With GGA-PBE, we obtain for PtCoB2 (space group I-4m2) (+0.5% biaxial strain in the (001) plane) a lattice constant a of 3.184 Å, a lattice constant c of 14.90 Å, a density of 12.12 g/cm³, a mean distance to the nearest neighbour of 1.996 Å, a shortest distance from Pt to its first shell of neighbours of 2.304 Å and a longest distance from Pt to its first shell of neighbours of 2.811 Å. Calculations on TiHfN₂ (space group P6̄m2) (uniaxial [11̄00] strain of +1%) with GGA-PBEsol yield a lattice constant a of 3.050 Å, a lattice constant c of 5.216 Å, a density of 10.11 g/cm³, a mean distance to the nearest neighbour of 2.166 Å, a shortest distance from Hf to its first shell of neighbours of 2.213 Å and a longest distance from Hf to its first shell of neighbours of 2.225 Å. With GGA-PBEsol, we obtain for Zn4Te2SSe (space group Amm2) (at 6 GPa) a lattice constant a of 3.989 Å, a lattice constant b of 7.984 Å, a lattice constant c of 11.19 Å, a density of 5.851 g/cm³, a mean distance to the nearest neighbour of 2.376 Å and a shortest distance from Te to its first shell of neighbours of 2.516 Å. Calculations on GaIn₅As₆ (space group P4̄m2) with r²SCAN yield a lattice constant a of 4.265 Å, a lattice constant c of 18.13 Å, a density of 5.503 g/cm³, a mean distance to the nearest neighbour of 2.604 Å, a shortest distance from In to its first shell of neighbours of 2.634 Å and a longest distance from In to its first shell of neighbours of 2.639 Å. Calculations on V₃Nb₃As₂ (space group R32) (uniaxial [112̄0] strain of +1.6%) with GGA-PBE yield a lattice constant a of 7.014 Å, a lattice constant c of 8.530 Å, a density of 7.889 g/cm³, a mean distance to the nearest neighbour of 2.539 Å, a shortest distance from As to its first shell of neighbours of 2.709 Å and a longest distance from As to its first shell of neighbours of 2.831 Å. Calculations on TiCoSi (space group P-62m) (-1% uniaxial strain along [1-100]) with GGA-PBEsol yield a lattice constant a of 5.914 Å, a lattice constant c of 3.695 Å, a density of 5.968 g/cm³, a mean distance to the nearest neighbour of 2.381 Å, a shortest distance from Si to its first shell of neighbours of 2.288 Å and a longest distance from Si to its first shell of neighbours of 2.593 Å. With rev-vdW-DF2, we obtain for GaBNP (space group P3m1) (pressurized to 1 GPa) a lattice constant a of 2.589 Å, a lattice constant c of 8.970 Å, a density of 4.004 g/cm³, a mean distance to the nearest neighbour of 2.042 Å, a shortest distance from P to its first shell of neighbours of 2.589 Å and a longest distance from P to its first shell of neighbours of 2.760 Å. Calculations on CoKO₂ (space group Cmme) ((110) plane strained biaxially by +2%) with GGA-PBEsol yield a lattice constant a of 5.410 Å, a lattice constant b of 5.260 Å, a lattice constant c of 8.045 Å, a density of 3.772 g/cm³, a mean distance to the nearest neighbour of 2.036 Å and a shortest distance from Co to its first shell of neighbours of 1.742 Å. In the lab, unstrained CoKO2 (tetragonal, P4/nmm) shows a density of 3.65 g/cm³ (powder, directly measured, not X-ray density). With r²SCAN, we obtain for a 2D sheet of TiSe₂ a lattice constant a of 3.557 Å, a mean distance to the nearest neighbour of 2.555 Å and a height between the outermost atoms of 3.039 Å. With GGA-PBE, we obtain for Sc2InGaO6 (space group R3) (-0.75% uniaxial strain along [11-20]) a lattice constant a of 5.332 Å, a lattice constant c of 14.41 Å, a density of 5.229 g/cm³, a mean distance to the nearest neighbour of 2.033 Å, a shortest distance from In to its first shell of neighbours of 2.144 Å and a longest distance from In to its first shell of neighbours of 2.302 Å. Calculations on stannite Cu2ZnGeSe4 (space group I-42m) (at 4 GPa) with GGA-PBE yield a lattice constant a of 5.549 Å, a lattice constant c of 11.10 Å, a density of 5.647 g/cm³, a mean distance to the nearest neighbour of 2.387 Å, a shortest distance from Zn to its first shell of neighbours of 2.459 Å and a longest distance from Zn to its first shell of neighbours of 2.459 Å. When Cu2ZnGeSe4 (I-42m) at ambient pressure is measured, a = 5.61 Å (reported as stannite, Cu/Zn disorder likely, X-ray diffraction). When Cu2ZnGeSe4 (tetragonal stannite, I-42m) at ambient pressure is measured, the density is 5.5 g/cm³ (observed). With GGA-PBE, we obtain for Cu₄PtPdCo₂ (space group P4mm) (pressurized to 5 GPa) a lattice constant a of 2.663 Å, a lattice constant c of 13.95 Å, a density of 11.31 g/cm³, a mean distance to the nearest neighbour of 2.528 Å, a shortest distance from Pd to its first shell of neighbours of 2.592 Å and a longest distance from Pd to its first shell of neighbours of 2.663 Å. With GGA-PBEsol, we obtain for Fe₂MoB₄ (space group Immm) (uniaxial [001] strain of +0.75%) a lattice constant a of 2.960 Å, a lattice constant b of 3.053 Å, a lattice constant c of 12.60 Å, a density of 7.318 g/cm³, a mean distance to the nearest neighbour of 1.938 Å and a shortest distance from Mo to its first shell of neighbours of 2.321 Å. As measured, Fe2MoB4 (Immm) has a = 2.984, b = 3.128, c = 12.7 Å (diffraction, on the paper's own axes). With GGA-PBE, we obtain for In2GaAlAs4 (space group Cm) a lattice constant a of 13.96 Å, a lattice constant b of 4.211 Å, a lattice constant c of 7.309 Å, a density of 4.914 g/cm³, a mean distance to the nearest neighbour of 2.533 Å and a β of the conventional cell of 99.92 °. With rVV10, we obtain for CoGeH₃ (space group Cmcm) (pressurized to 4 GPa) a lattice constant a of 3.139 Å, a lattice constant b of 12.45 Å, a lattice constant c of 4.450 Å, a density of 5.140 g/cm³, a mean distance to the nearest neighbour of 1.432 Å and a mean distance from the Ge site to its 3 nearest neighbours of 2.245 Å. With GGA-PBE, we obtain for Al₄N₃F₃ (space group C2) ((001) plane strained biaxially by -1%) a lattice constant a of 9.382 Å, a lattice constant b of 4.590 Å, a lattice constant c of 5.261 Å, a density of 3.493 g/cm³, a mean distance to the nearest neighbour of 1.881 Å and a shortest distance from Al to its first shell of neighbours of 1.845 Å. With r²SCAN, we obtain for CaCu5-type Co₅La a lattice constant a of 5.137 Å, a lattice constant c of 3.840 Å, a density of 8.205 g/cm³ and a mean distance to the nearest neighbour of 2.516 Å. Experiment gives it a = 5.105, c = 3.996 Å (CaCu5 type) and a density of 7.983 g/cm³ (CaCu5 type, X-ray density). With GGA-PBEsol, we obtain for ZrSiC2 (space group R3m) (+2.4% biaxial strain in the (0001) plane) a lattice constant a of 3.363 Å, a lattice constant c of 16.65 Å, a density of 4.380 g/cm³, a mean distance to the nearest neighbour of 1.982 Å, a shortest distance from C to its first shell of neighbours of 1.890 Å and a longest distance from C to its first shell of neighbours of 2.127 Å. With GGA-PBE, we obtain for SnGe2Se3 (space group C2/m) (at 3 GPa) a lattice constant a of 20.92 Å, a lattice constant b of 4.025 Å, a lattice constant c of 7.008 Å, a density of 5.974 g/cm³, a mean distance to the nearest neighbour of 2.803 Å and a shortest distance from Ge to its first shell of neighbours of 2.777 Å. With PBE+D3(BJ), we obtain for TaWSSe3 (space group P3m1) (-0.75% biaxial strain in the (0001) plane) a lattice constant a of 3.299 Å, a lattice constant c of 12.54 Å, a density of 8.902 g/cm³, a mean distance to the nearest neighbour of 2.517 Å, a shortest distance from Se to its first shell of neighbours of 2.539 Å and a longest distance from Se to its first shell of neighbours of 2.583 Å. With rVV10, we obtain for hexagonal GeSb4Te7 (space group P-3m1) (+2.4% biaxial strain in the (0001) plane) a lattice constant a of 4.483 Å, a lattice constant c of 23.34 Å, a density of 5.940 g/cm³, a mean distance to the nearest neighbour of 3.100 Å, a shortest distance from Ge to its first shell of neighbours of 3.089 Å and a longest distance from Ge to its first shell of neighbours of 3.089 Å. In the lab, unstrained GeSb4Te7 (hexagonal, P-3m1) shows a = 4.21, c = 23.65 Å. In the lab, unstrained GeSb4Te7 (trigonal, P-3m1) shows a density of 6.503 g/cm³ (calculated from lattice parameters). With r²SCAN, we obtain for rock-salt TiN (space group Fm-3m) a lattice constant a of 4.240 Å, a density of 5.393 g/cm³ and a mean distance to the nearest neighbour of 2.120 Å. When it is measured, a = 4.244 Å and the density is 5.43 g/cm³ (face-centred cubic). With GGA-PBEsol, we obtain for W4AlN5 (space group I4/m) (at 3 GPa) a lattice constant a of 6.789 Å, a lattice constant c of 4.196 Å, a density of 14.29 g/cm³, a mean distance to the nearest neighbour of 2.045 Å and a mean distance from the Al site to its 6 nearest neighbours of 2.001 Å. Calculations on GaAlIn₄As₄Sb₂ (space group P3m1) (uniaxial [11̄00] strain of -1.6%) with GGA-PBEsol yield a lattice constant a of 4.279 Å, a lattice constant c of 21.17 Å, a density of 5.376 g/cm³, a mean distance to the nearest neighbour of 2.573 Å, a shortest distance from In to its first shell of neighbours of 2.631 Å and a longest distance from In to its first shell of neighbours of 2.824 Å. With GGA-PBE, we obtain for Pt₂PbS₂Te (space group P4̄m2) a lattice constant a of 3.620 Å, a lattice constant c of 22.99 Å, a density of 8.698 g/cm³, a mean distance to the nearest neighbour of 2.481 Å, a shortest distance from Te to its first shell of neighbours of 2.571 Å and a longest distance from Te to its first shell of neighbours of 2.571 Å. With r²SCAN, we obtain for Ti3W3Ir2 (space group Pmm2) (-2.4% biaxial strain in the (001) plane) a lattice constant a of 4.818 Å, a lattice constant b of 4.920 Å, a lattice constant c of 5.049 Å, a density of 14.98 g/cm³, a mean distance to the nearest neighbour of 2.520 Å and a shortest distance from Ti to its first shell of neighbours of 2.400 Å. Calculations on AlGa₂In₂As₅ (space group R3m) ((0001) plane strained biaxially by +1%) with GGA-PBEsol yield a lattice constant a of 4.168 Å, a lattice constant c of 50.42 Å, a density of 5.060 g/cm³, a mean distance to the nearest neighbour of 2.505 Å, a shortest distance from As to its first shell of neighbours of 2.447 Å and a longest distance from As to its first shell of neighbours of 2.635 Å. With GGA-PBE, we obtain for Mo₃C₂P (space group R32) ((0001) plane strained biaxially by +1%) a lattice constant a of 5.332 Å, a lattice constant c of 8.793 Å, a density of 7.891 g/cm³, a mean distance to the nearest neighbour of 2.251 Å, a shortest distance from P to its first shell of neighbours of 2.345 Å and a longest distance from P to its first shell of neighbours of 2.345 Å. Calculations on Sn₂Si₃CGe₄ (space group R3m) ((0001) plane strained biaxially by +3%) with GGA-PBE yield a lattice constant a of 4.084 Å, a lattice constant c of 48.53 Å, a density of 4.436 g/cm³, a mean distance to the nearest neighbour of 2.387 Å, a shortest distance from C to its first shell of neighbours of 2.212 Å and a longest distance from C to its first shell of neighbours of 2.436 Å. With GGA-PBE, we obtain for hP12-WB2 (space group P63/mmc) a lattice constant a of 3.019 Å, a lattice constant c of 14.03 Å, a density of 12.32 g/cm³ and a mean distance to the nearest neighbour of 1.942 Å. When it is measured, a = 2.985, c = 13.878 Å (W2B5 type, arc-melted, X-ray powder diffraction). When WB2 (phase not stated) is measured, the density is 13 g/cm³. Calculations on 3C-AlN (uniaxial [111] strain of +0.8%) with GGA-PBEsol yield a lattice constant a of 4.386 Å, a density of 3.228 g/cm³, a mean distance to the nearest neighbour of 1.897 Å, a shortest distance from N to its first shell of neighbours of 1.897 Å, a longest distance from N to its first shell of neighbours of 1.904 Å and a mean transverse strain of -0.121 %. In the lab, unstrained AlN (P63mc) shows a density of 3.3 g/cm³ (ceramic, 99% purity). In the lab, unstrained AlN (zincblende, F-43m) shows a = 4.37 Å. Calculations on HfTa2C3 (space group Immm) (-1.5% biaxial strain in the (001) plane) with LDA yield a lattice constant a of 3.104 Å, a lattice constant b of 4.395 Å, a lattice constant c of 9.543 Å, a density of 14.71 g/cm³, a mean distance to the nearest neighbour of 2.198 Å and a shortest distance from Ta to its first shell of neighbours of 2.198 Å.